Simulation summary

[r2SCAN] Y5AgZn4 intermetallic in P4/mmm: average atomic basin volume of yttrium from Bader analysis = 17.5 Å3, average atomic basin volume of silver from Bader analysis = 30.3 Å3, average atomic basin volume of zinc from Bader analysis = 27.7 Å3
[r2SCAN] lanthanum palladium copper germanide (LaPdCuGe2) in P4/nmm: CIELAB lightness = 74, CIELAB red-green coordinate a* = 2, b* coordinate in CIELAB colour space = 5, CIE 1976 a,b chroma = 6
[r2SCAN] TlCuScS3 in P21/m: N_6s(EF) of Tl in states/(eV·Tl atom) = 0.12, N_6p(EF) of Tl in states/(eV·Tl atom) = 0.027, N_3d(EF) of Cu in states/(eV·Cu atom) = 0.68, N_3d(EF) of Sc in states/(eV·Sc atom) = 0.095, N_3p(EF) of S in states/(eV·S atom) = 0.54
[r2SCAN] Pa2BeB10 in Pbam: CIELAB lightness = 67, CIELAB red-green coordinate a* = 7, b* coordinate in CIELAB colour space = -8, CIE 1976 a,b chroma = 11
[r2SCAN] Y4Ni3In16 intermetallic in P4/mmm: volume = 22.5 Å^3/atom
[GW (G₀W₀@r2SCAN)] Ca2Hf3O8 in C2/m: computed band-gap energy = 6.64 eV
[r2SCAN] Zr3Ni4Bi2Sb2 in I-42m: convex hull distance ΔE_hull = 20 meV/atom, cohesive energy (E_coh) = 4.70 eV/atom, mass density = 8.53 g/cm^3, DFT+SOC formation energy = -0.552 eV/atom
[r2SCAN] MgCu2-type Zn2Zr: volume = 16.6 Å^3/atom; vs measured: volume = 16.86 Å³/atom (diffraction)
[r2SCAN+U shifted to the HSE06 gap] Ce2MnO4 in Fd-3m: static refractive index n(0) = 2.01, high-frequency relative permittivity = 4.04, real part of the complex refractive index at 589 nm = 2.14, photon energy at which the direct absorption coefficient reaches 1 μm⁻¹ = 1.94 eV, computed energy difference ΔE (absorption onset minus band gap) = 0.05 eV, photon energy at which the direct absorption coefficient reaches 10 μm⁻¹ = 5.15 eV
[r2SCAN+SOC] C10H10Cl2HgN6O2 in P-1: spin-splitting energy ΔE (VB) = 0.00 meV, spin-splitting coefficient αVB = 0.00 eV Å, magnitude of the conduction-band spin splitting = 0.00 meV, k-linear conduction-band spin-splitting coefficient = 0.00 eV Å
[r2SCAN] VPd3Pt2 intermetallic in Cmmm: volume-normalised absorption cross-section of a small spherical particle in water over 400–700 nm = 10 μm²/μm³, volume-normalised absorption cross-section of a small spherical particle in water over 700–1350 nm = 3.0 μm²/μm³
[r2SCAN] Ca8In2Bi intermetallic in C2/m: dNN(Ca–In) = 3.20 Å, dNN(Ca–Bi) = 3.30 Å